Ag3Cu2Cl5 [C2/m, monoclinic] by DFT-LDA → mean electron effective mass 0.37 electron masses
MgCl2 [P42/mnm], +2% biaxial strain in the (001) plane, other dimensions held by PBE+D3 → hole mass (harmonic mean over directions) 1.609 m_e, energy relative to the unstrained cell 4.694 meV/atom, mean in-plane stress, positive in tension 1.567 GPa
GeTe [F-43m, cubic] by rVV10 → volume 38.8 Å³ per atom [expt.: GeTe (Fm-3m): volume = 26.81 Å³/atom (diffraction)]
SrSnHf2O6 [P4/mmm] by DFT (PBEsol) → volume 13.7 Å³ per atom
Sr2Ni2Sn [C2/c, monoclinic] by DFT (PBE) → lattice constant a 10.02 Å, lattice constant b 5.992 Å, lattice constant c 8.103 Å, β of the conventional cell 102.5 °
alpha-MnAs [P6_3/mmc, hexagonal] by optB88-vdW → net magnetic moment 1.35 μB per atom [expt.: saturation moment per atom = 1.7 μB (NiAs type, 0 K)]
antiperovskite Fe3AlC by DFT-LDA → net magnetic moment 0.29 μB per atom
MoSSe [P-6m2, hexagonal], biaxially strained by +2% in the (0001) plane, cell otherwise fixed by GFN1-xTB (tight binding) (remark: doubtful: it relaxed to a cell whose proportions differ from the given one's by over 8%) → energy relative to the unstrained cell 7.938 meV/atom, mean in-plane stress, positive in tension 3.222 GPa
BrF3 [Cmc2_1, orthorhombic], (001) in-plane biaxial strain of -0.5% by r²SCAN+D3(BJ) → mean electron effective mass 1.44 electron masses
GdIr4C4 [P4_2/n, tetragonal] by PBE+U → net magnetic moment 0.78 μB per atom
CaPbZrTiO6 [Amm2, orthorhombic] by DFT (PBEsol) (remark: doubtful) → hole mass (harmonic mean over directions) 1.701 m_e
HfSnO4 [Pnc2, orthorhombic] by DFT (PBE) → formation energy -2.58 eV per atom
Hf3ZrN4 [C2/m], +1.5% uniaxial strain along [010] by r2SCAN meta-GGA → density of states within about 0.2 eV of the Fermi level 0.307 states/eV per atom, energy relative to the unstrained cell 2.942 meV/atom, uniaxial stress, positive in tension 5.474 GPa
CuI [P3m1, trigonal] by PET-OMat-S (machine-learned potential) (remark: doubtful: it includes the strain energy of another functional's geometry) → formation energy -0.24 eV per atom [expt.: CuI (F-43m): formation enthalpy = -67.8 kJ/mol (298.15 K)]
Ge2Si3C3Sn2 [R3m, rhombohedral], (0001) in-plane biaxial strain of +2.4% by DFT (PBE) → volume 17.9 Å³ per atom
NbWMo2S8 [Imm2], +0.5% biaxial strain in the (010) plane by vdW-DF → volume 20.4 Å³ per atom